Calculated properties

With DFT (r2SCAN), we obtain for hexagonal YAlCO (11-20) (space group #186) (film thickness 6.9 Å) an electron affinity of 1.68 eV.
Calculations on tetragonal CoPt4 (space group #87) with MEAM (force field) yield an elastic constant C44 of 97.85 GPa, a Poisson's ratio (Hill average) of 0.373, a longitudinal speed of sound in a polycrystal of 4.332 km/s, a transverse speed of sound in a polycrystal of 1.948 km/s and an elastic Debye temperature of 268.4 K.
With PBEsol+U, we obtain for the (100) surface of PrRh2Si2 (space group I4/mmm) (6.1 Å film) (remark: doubtful: it includes the strain energy of another functional's geometry) a surface energy of 2.00 J/m².
Calculations on trigonal LaGa2Si2 (10-11) (space group #164) (film thickness 13.0 Å) with hybrid DFT (HSE06) (remark: doubtful: it includes the strain energy of another functional's geometry) yield a surface energy of 0.95 J/m².
With hybrid DFT (HSE06), we obtain for tetragonal Fe4Pt5Ni (space group #123) a density of states within about 0.2 eV of the Fermi level of 0.405 states/eV per atom and a spin polarisation near the Fermi level of -48.28 %.
With DFT (r2SCAN), we obtain for a Sb_Ge center in rhombohedral Li2PbGeCl6 (space group #146) (1-in-4 replacement) a calculated widest gap near the Fermi level of 2.844 eV and a calculated gap between filled and empty levels of 0.000 eV.
With HISS, we obtain for tetragonal Fr5AuBr4 (100) (space group #139) (film thickness 7.8 Å) a calculated smallest direct gap of 2.705 eV.
Calculations on orthorhombic La4SOSe4 (space group #38) with vdW-DF-cx yield an electron effective mass of 0.54 electron masses.
Calculations on a Li_Sn center in cubic BaSnO3 (space group #221) (1-in-8 replacement) with DFT (r2SCAN) yield a lattice constant a of 4.146 Å, a mean distance from the doped site to its 6 nearest neighbours of 2.149 Å and a change in volume per atom of 1.109 %.
In the lab, MgMoO4 (C2/m) shows an optical gap of 4.97 eV (the energy at which the edge's Urbach tails converge, from 100 to 500 K, by optical absorption, on a single crystal). Calculations on wolframite-type MgMoO4 (001) (film thickness 7.3 Å) with DFT-LDA yield a calculated band gap of 2.60 eV.
With HSE12s, we obtain for a Sn_Ge center (next to 3 Cu and 6 Sc) in trigonal ScCuGe (space group #157) (1-in-9 replacement) a density of states within about 0.4 eV of the Fermi level of 0.129 states/eV per atom.
Calculations on orthorhombic TaNb2 (010) (space group #65) (film thickness 20.8 Å) with r2SCAN+SOC yield a work function of 4.69 eV.
Calculations on trigonal Fe2CoNi3 (11-20) (space group #164) (film thickness 4.9 Å) with HSEsol (remark: doubtful: the cells may be in different spin or electronic states, so their differences needn't come from the stated change) yield a density of states within about 0.2 eV of the Fermi level of 0.255 states/eV per atom, a spin polarisation near the Fermi level of 25.32 % and a largest spin moment on one atom of 3.342 μB.
With HSE12s, we obtain for the (11-20) surface of ScZrN2 (space group R-3m) (9.6 Å film) a work function of 2.27 eV.
With DFT (PBEsol), we obtain for a Sr_Ra center in cubic RaHfO3 (space group #221) (1-in-8 replacement) a substitution energy of -0.15 eV.
With DFT (r2SCAN), we obtain for a neutral Zr vacancy (site 3 of 5) in Zr12InAl3 (space group P4/mmm) (32-atom cell) a density of states within about 0.4 eV of the Fermi level of 0.855 states/eV per atom.
Calculations on a v_S^{0} center (next to 1 Al, 2 Cr and 1 Mn) in rhombohedral Mn2Cr3AlS8 (space group #166) (calculated in a cell of 28 atoms) with vdW-DF-cx (remark: doubtful: the moment doesn't fit the electron count, so bands are partly filled on this k-mesh) yield a net spin moment of the cell of 1.565 μB and a largest spin moment on one atom of 4.671 μB.
With DFT (r2SCAN), we obtain for Cu substituting for Mn in MnFeAl4 (space group P4/mmm) (1 in 4) a density of states within about 0.4 eV of the Fermi level of 0.295 states/eV per atom, a spin polarisation near the Fermi level of -41.85 %, a net spin moment of the cell of 2.747 μB and a largest spin moment on one atom of 1.566 μB.
Calculations on a two-dimensional crystal of rhombohedral Ge2AlTaO6 (space group #146) (1 layer thick) with rev-vdW-DF2 yield a formation energy of -2.33 eV per atom.
Calculations on the (001) surface of Sr3Ca4 (space group I4/mmm) (15.1 Å film) with r2SCAN+rVV10 yield a surface energy of 0.44 J/m².
With DFT (PBEsol), we obtain for Co3RhAs4P4 (space group P1) an onset of strong absorption (10 per μm) of 0.976 eV, a reflectance at 589 nm of 51.70 %, a refractive index at 589 nm of 5.439, an extinction coefficient at 589 nm of 1.892, a refractive index at 193 nm of 1.380 and an extinction coefficient at 193 nm of 2.570.
Calculations on orthorhombic ZnVO3 (001) (space group #62) (film thickness 7.5 Å) with DFT (PBEsol) yield a surface energy of 1.07 J/m².
With TASK, we obtain for cubic RuCo2Al (110) (space group #225) (film thickness 4.1 Å) (remark: doubtful) a work function of 4.43 eV.
With HISS, we obtain for monoclinic Fe3CuSb4Te4 (space group #6) (remark: not the ground state) a magnetic moment of 0.75 μB per atom.